Calculated properties

- Mg6SeSTe4 in C2/m, No. 12: GGA-PBE calculated maximum bandgap in the neighbourhood of the Fermi energy 0.386 eV, calculated energy gap between occupied and unoccupied states 0.386 eV
- GaAs, neutral V(As) defect, 32 atoms/cell: r2SCAN+D3(BJ) calculated maximum bandgap in the neighbourhood of the Fermi energy 0.789 eV, calculated energy gap between occupied and unoccupied states 0.000 eV; vs experimental value: undoped GaAs (F-43m): band gap 1.42 eV (300 K)
- Hg2STe in P6_3mc, No. 186: PBE0 calculated maximum bandgap in the neighbourhood of the Fermi energy 0.635 eV, calculated energy gap between occupied and unoccupied states 0.635 eV
- Ga5AlN6 in Cm, No. 8: HSEsol calculated maximum bandgap in the neighbourhood of the Fermi energy 3.235 eV, calculated energy gap between occupied and unoccupied states 3.235 eV
- AlBN2 in P-4m2, No. 115: PBE0@PBE calculated maximum bandgap in the neighbourhood of the Fermi energy 5.079 eV, calculated energy gap between occupied and unoccupied states 5.079 eV
- WSSe in P3m1, No. 156: HSE06@PBE calculated maximum bandgap in the neighbourhood of the Fermi energy 1.014 eV, calculated energy gap between occupied and unoccupied states 1.014 eV; vs experimental value: WSSe (P3m1): optical gap 1.89 eV (film, 1 layer, 4 K, reflectance contrast and photoluminescence)
- GaAlO3 in Cm, No. 8: LDA calculated maximum bandgap in the neighbourhood of the Fermi energy 2.914 eV, calculated energy gap between occupied and unoccupied states 2.914 eV; vs experimental value: GaAlO3 (alloy, R-3c): band gap 6.45 eV (film, XPS energy-loss onset)
- WMoS3Te in P3m1, No. 156: vdW-DF-cx calculated maximum bandgap in the neighbourhood of the Fermi energy 0.278 eV, calculated energy gap between occupied and unoccupied states 0.278 eV